DFT results

* Sr3NbFe2S9 in P-3m1: OFR2 enthalpy of formation -1.15 eV/atom
* FeCo2Ni9 in P4/mmm, under 4 GPa: MACE-MPA-0 (machine-learned potential) Hill-averaged shear modulus GH 113.1 GPa, VRH-averaged elastic modulus E 293.3 GPa, C11 340.0 GPa, C12 189.7 GPa, C13 190.7 GPa, C33 340.9 GPa
* C8H6N2S6 in P2_1/c: PET-OMat-S+D3(BJ) (machine-learned potential) (remark: doubtful: it relaxed to a cell whose proportions differ from the given one's by over 8%) V/N 13.0 Å^3/atom; vs expt.: volume = 13.60 Å³/atom (150 K, diffraction)
* rhodium in Fm-3m: DFT-r2SCAN V/N 13.8 Å^3/atom; vs expt.: volume = 13.75 Å³/atom (diffraction)
* Cu3Cd2AsO6 in C2/m: r²SCAN+D3(BJ) V/N 12.8 Å^3/atom
* IrCo8 in I4/mmm: SevenNet-0 (machine-learned potential) lowest Γ-point phonon frequency excluding acoustic modes (imaginary reported as negative) 110.5 cm^-1
* Ti3Ga4 in Immm, -1% uniaxial strain along [100]: PET-OMAD-S (machine-learned potential) V/N 15.4 Å^3/atom
* Ca6Cd2N in Fm-3m: PET-OMat-S (machine-learned potential) Hill-averaged shear modulus GH 12.97 GPa, VRH-averaged elastic modulus E 33.79 GPa, C11 36.86 GPa, C12 24.40 GPa, C44 21.09 GPa, Poisson's ratio νH in the Hill approximation 0.303
* FeGa4Al in I4/mcm: DFT-PBEsol unit cell dimension a 6.207 Å, c-axis lattice parameter 9.498 Å, ρ 6.566 g/cc, nearest-neighbor distance averaged over all atoms 2.491 Å, minimum distance from Al to its nearest neighbors 2.374 Å, longest center-to-vertex distance in the Al coordination polyhedron 2.374 Å
* BaSrCu3O5 in C2/m, C2/m-type order, 80% pairs of dissimilar atoms: DFT-r2SCAN electronic density of states near the Fermi level (within about 0.4 eV) 0.258 states/eV per atom, total energy with respect to the Amm2-ordered phase -3.242 meV atom⁻¹
* Mg2HgZnSe3S in Cm, under 4.5 GPa: DFT-HSE06 longest center-to-vertex distance in the Se coordination polyhedron 2.628 Å, ΔV/V -6.829 %
* TiMn2Fe5 in I4/mmm: DFT-r2SCAN (remark: doubtful) V/N 13.1 Å^3/atom
* sodium zinc arsenate in I-4: HSEsol theoretical smallest direct gap 5.184 eV
* Co2PtNi in P4/mmm, -2.4% biaxial strain in the (001) plane, other dimensions held: PET-OMat-S (machine-learned potential) E(ε) − E(0) 17.70 meV atom⁻¹, half-trace of the in-plane stress tensor (compression negative) -9.600 GPa
* Ti2TaNbCo4Al4 in Cm, +1.5% isotropic strain within the (001) plane: DFT-r2SCAN longest center-to-vertex distance in the Ta coordination polyhedron 2.975 Å, strain along the (001) plane normal -1.507 %
* Cd2Hg2SSe3 in P3m1: DFT-PBEsol K0 53 GPa
* Hf3NbRu3Co in Amm2, same cell size and shape as Ti3NbRu3Co: DFT-r2SCAN nearest-neighbor distance averaged over all atoms 2.645 Å, average first-shell bond length around the Hf site 2.806 Å
* TiBi in P213: PET-OMAD-S (machine-learned potential) longitudinal wave velocity of the polycrystalline aggregate 3.642 km/s, polycrystalline shear wave velocity 1.813 km/s, θD from the mean sound velocity 219.6 K
* La3Li2Sn2 in Immm: DFT-PBEsol enthalpy of formation -0.49 eV/atom
* vanadium disilicide in Pnma: LAK R(589 nm) 42.81 %, n at 589 nm 4.067, k at 589 nm 1.665, n at 193 nm 2.498, k at 193 nm 3.748; vs expt.: VSi2 (P6222): refractive index = 3.849
* InLiO2 in P6_3/mmc: RPA@r²SCAN enthalpy of formation -1.86 eV/atom
* Rb2CaBr4 in I4/mmm: DFT-PBEsol electron band mass 0.37 m₀
* Mo2W2S7Te in P3m1: r²SCAN+D3(BJ) orientationally averaged effective hole mass (harmonic average) 1.155 m₀
* Cu2CdGeS2Te2 in Ama2: DFT-r2SCAN unit cell dimension a 8.030 Å, unit-cell edge length b 8.315 Å, c-axis lattice parameter 11.52 Å, ρ 5.452 g/cc, nearest-neighbor distance averaged over all atoms 2.420 Å, minimum distance from Ge to its nearest neighbors 2.332 Å
* Mg3SnSe4 in I-42m: DFT-r2SCAN V/N 28.9 Å^3/atom
* silica in P2_1/c, -3% isotropic strain within the (001) plane: SevenNet-0+D3(BJ) (machine-learned potential) (remark: doubtful) E(ε) − E(0) 4.492 meV atom⁻¹, half-trace of the in-plane stress tensor (compression negative) -1.665 GPa
* MnCr2SnSe6 in R3: MACE-MPA-0 (machine-learned potential) C44 26.77 GPa, Poisson's ratio νH in the Hill approximation 0.309, longitudinal wave velocity of the polycrystalline aggregate 3.960 km/s, polycrystalline shear wave velocity 2.080 km/s, θD from the mean sound velocity 246.2 K
* ordered Mg0.5Zn0.5S in Pmc2_1: DFT-r2SCAN orientationally averaged effective hole mass (harmonic average) 0.617 m₀
* Pd2Se3 in R-3m: DFT-r2SCAN theoretical band-gap energy 0.00 eV
* TiMnIrRu in P4_2/mmc: DFT-r2SCAN electronic density of states near the Fermi level (within about 0.4 eV) 0.487 states/eV per atom, spin polarization near the Fermi level 71.86 %, highest spin moment of any atom 3.744 μB, total energy with respect to the F-43m-ordered phase -21.13 meV atom⁻¹
* CrRu3Al2 in Cmmm: SevenNet-0 (machine-learned potential) enthalpy of formation -0.48 eV/atom
* Ti3Au5 in P4/mmm, strained +1.5% in shear between [001] and [100]: DFT-PBEsol (remark: doubtful: the cells may be in different spin or electronic states, so their differences needn't come from the stated change) electronic density of states near the Fermi level (within about 0.2 eV) 0.838 states/eV per atom, spin polarization near the Fermi level -8.70 %, highest spin moment of any atom 0.276 μB, E(ε) − E(0) -0.026 meV atom⁻¹